First-principles data

MnAuNiIn in F-43m; PET-OMat-S (machine-learned potential) (remark: without LO-TO splitting); ω_max(Γ): 164 cm-1
SnSc2Te4 (tin scandium telluride) in R-3m, #166; r²SCAN+rVV10 (remark: without LO-TO splitting); ω_max(Γ): 242 cm-1
PbTiO3 (lead titanium oxide) in P4mm, #99, +3.6% biaxial strain in the (001) plane; DFT-LDA (remark: without LO-TO splitting); ω_max(Γ): 581 cm-1; vs observed: unstrained PbTiO3 (tetragonal perovskite, P4mm): highest zone-centre phonon 626.8 cm⁻¹ (ceramic, 300 K, unpolarised Raman)
intermetallic Hg2Bi in Fd-3m, #227; GGA-PBE (remark: without LO-TO splitting); ω_max(Γ): 125 cm-1
WGeO4 in P4/mmm; rev-vdW-DF2 (remark: without LO-TO splitting); ω_max(Γ): 620 cm-1
SnSiO4 in C2221, +1.6% uniaxial strain along [100]; GGA-PBE (remark: without LO-TO splitting); ω_max(Γ): 1023 cm-1
intermetallic Y3In2Ga3 in P-6m2, #187; PET-OMat-S (machine-learned potential) (remark: without LO-TO splitting); ω_max(Γ): 186 cm-1
intermetallic Ti2MoFe in P2/m, #10; MACE-MPA-0 (machine-learned potential) (remark: without LO-TO splitting); ω_max(Γ): 287 cm-1
Bi1 Sb1 Te3 in R3m, #160; PBE+D3(BJ) (remark: without LO-TO splitting); ω_max(Γ): 158 cm-1; vs observed: Bi1 Sb1 Te3 (alloy, R-3m): highest zone-centre phonon 155.5 cm⁻¹ (Raman)
Ta2S5 in Pbam; MACE-MPA-0 (machine-learned potential) (remark: without LO-TO splitting); ω_max(Γ): 403 cm-1
GaYN2 (gallium yttrium nitride) in P-6m2, #187; PET-OMat-S (machine-learned potential) (remark: without LO-TO splitting); ω_max(Γ): 599 cm-1
InGa2As3 (indium gallium arsenide) in Imm2, #44, +1.5% uniaxial strain along [001]; GFN1-xTB (tight binding) (remark: without LO-TO splitting); ω_max(Γ): 251 cm-1
Bi2 Ge1 Se2 Te2 in I-4m2, #119; PET-MAD-S 1.6 (machine-learned potential) (remark: without LO-TO splitting); ω_max(Γ): 135 cm-1
Sc2O3 (scandium oxide) in R3m, #160; SevenNet-l3i5+D3(BJ) (machine-learned potential) (remark: without LO-TO splitting); ω_max(Γ): 610 cm-1; vs observed: Sc2O3 (Ia-3): highest zone-centre phonon 669 cm⁻¹ (powder, Raman)
Cs2RbI3 in I4/mmm, +1.5% uniaxial strain along [001]; GGA-PBEsol (remark: without LO-TO splitting); ω_max(Γ): 70 cm-1
KCdSb (potassium cadmium antimonide) in P4/nmm, #129, +2% biaxial strain in the (001) plane; PET-OMat-S (machine-learned potential) (remark: without LO-TO splitting); ω_max(Γ): 129 cm-1
Rb2LiTe3 (rubidium lithium telluride) in Cmcm, #63; PET-OMat-S (machine-learned potential) (remark: without LO-TO splitting); ω_max(Γ): 372 cm-1
fluorite-type LaH2 in Fm-3m, #225, -0.75% uniaxial strain along [001]; PET-OMAD-S (machine-learned potential) (remark: without LO-TO splitting); ω_max(Γ): 814 cm-1
GeSi3 in P3m1; GFN1-xTB (tight binding) (remark: without LO-TO splitting); ω_max(Γ): 445 cm-1; vs observed: Si0.75Ge0.25 (diamond-type random alloy, Fd-3m): highest zone-centre phonon 502 cm⁻¹ (film, 300 K, Raman scattering)
ordered PbZr0.5Ti0.5O3 in Pmm2, #25; GGA-PBEsol (remark: without LO-TO splitting); ω_max(Γ): 714 cm-1
InTe in P63/mmc, on the lattice of InSe; PET-MAD-S 1.6+D3(BJ) (machine-learned potential) (remark: without LO-TO splitting); ω_max(Γ): 246 cm-1
Ge1 O4 Ti1 in Cmmm, #65; GGA-PBEsol (remark: without LO-TO splitting); ω_max(Γ): 799 cm-1
InAlO3 (indium aluminum oxide) in C2/m, #12; MACE-MPA-0+D3(BJ) (machine-learned potential) (remark: without LO-TO splitting); ω_max(Γ): 761 cm-1
ScTiO3 (scandium titanium oxide) in Pm-3m, #221, at 4 GPa; MACE-MPA-0 (machine-learned potential) (remark: without LO-TO splitting); ω_max(Γ): 710 cm-1